{"formula": "CuInAl", "sg": "F4̄3m, #216", "xc": "GGA-PBE", "C44 [GPa]": 36.64, "Poisson's ratio from the Hill-averaged bulk and shear moduli": 0.301, "longitudinal wave velocity of the polycrystalline aggregate [km s⁻¹]": 4.438, "transverse sound velocity v_t of the polycrystalline aggregate [km s⁻¹]": 2.367, "Debye temperature from elastic constants [K]": 295.7}
{"formula": "ordered In₀.₇₅Ga₀.₂₅Se₀.₇₅S₀.₂₅", "sg": "P3m1, #156", "xc": "PET-OMat-S+D3(BJ) (machine-learned potential)", "shear modulus (VRH average) [GPa]": 15.82, "Young's modulus (Voigt–Reuss–Hill average) [GPa]": 40.12, "C11 [GPa]": 72.36, "C12 [GPa]": 24.30, "C13 [GPa]": 12.45, "C33 [GPa]": 36.06}
{"formula": "PbB2GeO6", "sg": "R-3", "case": "-1.5% biaxial strain in the (0001) plane", "xc": "GGA-PBEsol", "volume [Å³ per atom]": 10.9}
{"formula": "Ag₃Cu₃Sn₂", "sg": "Pmm2, #25", "case": "+0.75% biaxial strain in the (100) plane", "xc": "r²SCAN", "remark": "doubtful", "elastic strain energy [meV/atom]": 0.439}
{"formula": "silicon dioxide", "sg": "C2, #5", "case": "at 2.5 GPa", "xc": "non-SCC DFTB (tight binding)", "volume [Å³ per atom]": 15.4, "measured": "SiO2 (P3221) at ambient pressure: volume = 13.03 Å³/atom (diffraction)"}
{"formula": "cubic K2SnBr6", "sg": "Fm-3m", "xc": "GGA-PBEsol", "volume [Å³ per atom]": 32.4}
{"formula": "Pb₃ZrTi₂O₉", "sg": "Pmm2, #25", "xc": "DFT-LDA", "a [Å]": 3.938, "b-axis length [Å]": 11.72, "c [Å]": 4.189, "density [g/cc]": 8.184, "mean NN distance [Å]": 2.012, "shortest bond length from Ti to its first coordination sphere [Å]": 1.769}
{"formula": "tungsten dinitride", "sg": "P6₃/mmc, #194", "xc": "PET-OMat-S (machine-learned potential)", "volume [Å³ per atom]": 9.7, "measured": "WN2 (R-3m): volume = 13.18 Å³/atom (diffraction)"}
{"formula": "WVSe₂Te₂", "sg": "P6̄m2, #187", "xc": "vdW-DF-C09", "ΔH_f [eV/atom]": -0.39}
{"formula": "ordered Ga₁.₅Al₀.₅O₃", "sg": "Cm, #8", "case": "+3% uniaxial strain along [001]", "xc": "PBE0@PBE", "calculated smallest direct gap [eV]": 5.338, "measured": "Ga1.5Al0.5O3 (alloy, monoclinic beta, C2/m): band gap = 5.15 eV (film, XPS energy loss onset)"}
{"formula": "HfGe3O8", "sg": "Cmmm", "xc": "GGA-PBEsol", "volume [Å³ per atom]": 10.2}
{"formula": "Zr₃CN", "sg": "R3c, #161", "xc": "PET-OMAD-S (machine-learned potential)", "ΔH_f [eV/atom]": -1.20}
{"formula": "Pt₂GeSi₂", "sg": "I4/mmm, #139", "xc": "GGA-PBEsol", "D(E) averaged from about 0.2 eV below to about 0.2 eV above E_F [states/eV per atom]": 0.255}
{"formula": "Y3GaAl4O12", "sg": "R3", "xc": "SevenNet-l3i5 (machine-learned potential)", "shear modulus (VRH average) [GPa]": 86.93, "Young's modulus (Voigt–Reuss–Hill average) [GPa]": 221.0, "C11 [GPa]": 334.5, "C12 [GPa]": 157.3, "C13 [GPa]": 77.67, "C33 [GPa]": 216.3}
{"formula": "t-zirconium oxide", "case": "-1% uniaxial strain along [110]", "xc": "rigid-ion Morse (force field)", "remark": "doubtful", "elastic strain energy [meV/atom]": 2.228, "uniaxial tensile stress (negative in compression) [GPa]": -6.502}
{"formula": "ordered W₀.₅Mo₀.₅S₁.₂₅Se₀.₇₅", "case": "freestanding sheet", "xc": "HSE06@PBE", "calculated E_g [eV]": 2.12}